According to r2SCAN, Nb$_2$TaSiGe$_5$ (C2, no. 5) (+2.4% biaxial strain in (001), no Poisson relaxation) has an average distance from each atom to its closest neighbor of 2.650 Å, a shortest center-to-vertex distance in the Nb coordination polyhedron of 2.655 Å and a longest Nb bond length in the first coordination shell of 2.961 Å.

Experiment gives ZrIr3 (Pm-3m) at ambient pressure a = 3.943 Å (diffraction). According to r2SCAN, L12 ZrIr$_3$ (at 2 GPa) has a unit-cell parameter a of 3.946 Å, a D$_{calc}$ of 18.05 g/cm3, an average distance from each atom to its closest neighbor of 2.790 Å and a mean distance between the zirconium site and the 12 closest atoms of 2.790 Å.

According to r2SCAN, Sr$_4$Ga$_6$O$_{12}$S (I$\bar{4}$3m, no. 217) has a strong-absorption onset (α = 10 μm⁻¹) of 4.641 eV, a 589 nm reflectivity of 7.708 %, an index of refraction at 589 nm of 1.769, an optical extinction coefficient at a wavelength of 589 nm of 0.000, an index of refraction at 193 nm of 1.750 and an optical extinction coefficient at a wavelength of 193 nm of 0.439.

According to HSE06, CuGaC$_4$N$_4$ (P$\bar{4}$3m, no. 215) has a theoretical VBM–CBM gap of 4.6 eV.

At the r2SCAN level, Mn4FeCoAl6 (Amm2) (remark: doubtful) shows a magnetization M of 0.9 μB/atom.

According to r2SCAN, GeSc$_2$S$_4$ (I$\bar{4}$m2, no. 119) has a V/N of 21 Å^3/atom.

At the HSE06 level, Sr$_2$TiRuO$_6$ (Fm$\bar{3}$m, no. 225) shows a theoretical VBM–CBM gap of 0.0 eV.

According to r2SCAN, HfTe (P$\bar{6}$m2, no. 187) has a V/N of 23 Å^3/atom.